DFT results

Zr₅GaSn₃ (P6₃/mcm) / r2SCAN meta-GGA / shear modulus 75.3 GPa / Young's modulus 186 GPa / Poisson ratio 0.23 / density 7.59 g/cm³ / hydrostatic bulk modulus 115 GPa / universal anisotropy index 0.02
CaIn₁₅Sn₄ (P4/mmm) / r2SCAN meta-GGA / shear modulus 3.8 GPa / Young's modulus 10.9 GPa / Poisson ratio 0.45 / density 6.98 g/cm³ / hydrostatic bulk modulus 40.3 GPa / universal anisotropy index 3.9
AlZr3N2 (P63/mmc) / r2SCAN meta-GGA / shear modulus 123 GPa / Young's modulus 299 GPa / Poisson ratio 0.22 / density 6.11 g/cm³ / hydrostatic bulk modulus 177 GPa / universal anisotropy index 0.05
Cu2PuO2(PO4)2 (C2/m) / r2SCAN meta-GGA / shear modulus 34.2 GPa / Young's modulus 89.5 GPa / Poisson ratio 0.31 / density 5.02 g/cm³ / hydrostatic bulk modulus 62.5 GPa / universal anisotropy index 3.3
C₅H₆LiN₃O₃ (P2₁/c) / r2SCAN+rVV10 / shear modulus 13.1 GPa / Young's modulus 33.5 GPa / Poisson ratio 0.28 / density 1.76 g/cm³ / hydrostatic bulk modulus 21.9 GPa / universal anisotropy index 2.6
CuZn₄Al (Fmmm) / r2SCAN meta-GGA / shear modulus 25.4 GPa / Young's modulus 69.7 GPa / Poisson ratio 0.37 / density 6.50 g/cm³ / hydrostatic bulk modulus 89.8 GPa / universal anisotropy index 4.4
InVSe₂ (P6̄m2) / r2SCAN meta-GGA / shear modulus 21.6 GPa / Young's modulus 55.4 GPa / Poisson ratio 0.28 / density 5.95 g/cm³ / hydrostatic bulk modulus 41.9 GPa / universal anisotropy index 3.3
K₄Li₂TiGe₄O₁₃ (P4nc) / r2SCAN meta-GGA / shear modulus 31.2 GPa / Young's modulus 77.7 GPa / Poisson ratio 0.24 / density 3.43 g/cm³ / hydrostatic bulk modulus 50.5 GPa / universal anisotropy index 0.07
chromium vanadate-III / r2SCAN+U / shear modulus 63.2 GPa / Young's modulus 159 GPa / Poisson ratio 0.26 / density 4.01 g/cm³ / hydrostatic bulk modulus 103 GPa / universal anisotropy index 0.35 [experiment: bulk modulus = 63 GPa (orthorhombic CrVO4-type (phase III), 300 K, high-pressure powder XRD)]
CeCr₂Al₂₀ (Fd3̄m) / r2SCAN meta-GGA / shear modulus 66.6 GPa / Young's modulus 161 GPa / Poisson ratio 0.21 / density 3.50 g/cm³ / hydrostatic bulk modulus 93.3 GPa / universal anisotropy index 0.01
ScHf₂In₃ (P4/mmm) / r2SCAN meta-GGA / shear modulus 56.1 GPa / Young's modulus 140 GPa / Poisson ratio 0.25 / density 9.57 g/cm³ / hydrostatic bulk modulus 94.1 GPa / universal anisotropy index 0.36
Ta3Ru5B2 (P4/mbm) / r2SCAN meta-GGA / shear modulus 173 GPa / Young's modulus 437 GPa / Poisson ratio 0.26 / density 13.4 g/cm³ / hydrostatic bulk modulus 305 GPa / universal anisotropy index 0.05
LaCoGa (P2₁/c) / r2SCAN meta-GGA / shear modulus 29.6 GPa / Young's modulus 77.9 GPa / Poisson ratio 0.32 / density 7.16 g/cm³ / hydrostatic bulk modulus 70.2 GPa / universal anisotropy index 0.68
La6P3SeS2 (C2/m) / r2SCAN+rVV10 / shear modulus 45.9 GPa / Young's modulus 116 GPa / Poisson ratio 0.26 / density 5.49 g/cm³ / hydrostatic bulk modulus 80.2 GPa / universal anisotropy index 1.3
Rh₂Ge (Pnma) / r2SCAN meta-GGA / shear modulus 75.2 GPa / Young's modulus 203 GPa / Poisson ratio 0.35 / density 11.1 g/cm³ / hydrostatic bulk modulus 218 GPa / universal anisotropy index 0.39 [experiment: density = 11.2 g/cm³ (theoretical)]